Compound	Symmetry	Case	Theory	Remark	Result	observed
SrGa4Se7	C2/c	-	vdW-DF2	doubtful: the gap is so narrow that the bands may be inverted	CBM effective mass 0.15 m_0	-
tetragonal Ba2ZrGeO6	P4/mmm	-	MACE-MPA-0 (machine-learned potential)	-	arithmetic mean of the Voigt and Reuss shear moduli 91.20 GPa; Hill-averaged Young's modulus 226.0 GPa; elastic stiffness coefficient c11 252.1 GPa; elastic stiffness coefficient c12 78.42 GPa; elastic stiffness coefficient c13 89.69 GPa; elastic stiffness coefficient c33 282.9 GPa	-
NaCl-type GaTe	-	uniaxially strained by -1% along [111]	LDA	-	average DOS within approximately ±0.2 eV of the Fermi level 0.378 states/eV per atom; average Fermi velocity 12.02 10⁵ m/s; ΔE vs. the undeformed cell 0.365 meV/atom; applied uniaxial stress (σ > 0 for tension) -0.513 GPa	-
rhombohedral AuAg2Sn2Sb	R-3m	-	PBEsol	-	free-carrier plasma energy averaged over all directions 7.582 eV; Drude plasma frequency for light polarized in the basal plane 8.283 eV; free-carrier plasma energy in the c direction 5.937 eV; direction-averaged ρλ 9.131 10⁻¹⁶ Ω m²; ρλ perpendicular to the c-axis 7.616 10⁻¹⁶ Ω m²; c-axis resistivity scaling figure of merit (ρ_0λ) 15.16 10⁻¹⁶ Ω m²	-
monoclinic GeSn4C	Cm	pressurized to 1.5 GPa	HSE06	without LO-TO splitting	highest Γ-point phonon frequency 629 1/cm	-
trigonal NbWVO9	P3m1	-	PBEsol	doubtful	ΔE_f -2.0 eV atom⁻¹	-
MoGeSi	F222	-	LAK	-	ΔE_f -0.1 eV atom⁻¹	-
tetragonal Li2RaSiSe4	I-42m	-	PBEsol	-	ΔE_f -1.2 eV atom⁻¹	-
rhombohedral Rb2K2BeAsP	R3m	-	PET-OMAD-S (machine-learned potential)	-	incompressibility 17 GPa	-
Fe2Si	P-3m1	+1.5% shear strain between [0001] and [11-20]	HSE12s	-	average DOS within approximately ±0.2 eV of the Fermi level 0.304 states/eV per atom; spin polarisation of the electronic states near the Fermi level -21.82 %; maximum local spin moment 3.298 μ_B; ΔE vs. the undeformed cell -26.96 meV/atom; tangential stress -0.495 GPa	-
orthorhombic BaAl2Se2Te2	Cccm	uniaxially strained by -1% along [100]	DD-r²SCANH+SOC	-	calculated lowest direct bandgap 3.953 eV	-
tetragonal Pt3RhCu2Al6	I4mm	+2% biaxial strain parallel to (001), zero out-of-plane strain	PET-OMat-S (machine-learned potential)	-	ΔE vs. the undeformed cell 10.71 meV/atom; mean in-plane normal stress in the tension-positive convention 5.786 GPa	-
Mg4Se3Te	Cm	+1% uniaxial strain along [010], other dimensions held	LDA	-	ΔE vs. the undeformed cell 0.571 meV/atom; applied uniaxial stress (σ > 0 for tension) 0.657 GPa	-
tetragonal CuO	P42/mmc	uniaxially strained by -1.6% along [100]	LDA	-	volume 10 A^3/atom	unstrained CuO (C2/c): volume 10.13 Å³/atom (diffraction)
tetragonal Cs2SCl4Br2	I4/mmm	-	PET-OMat-S+D3(BJ) (machine-learned potential)	-	volume 31 A^3/atom	-
tetragonal In2SeBr6	I4/m	-	PBEsol	-	direction-averaged optical dielectric constant 7.216; static refractive index n(0) averaged over directions 2.686	-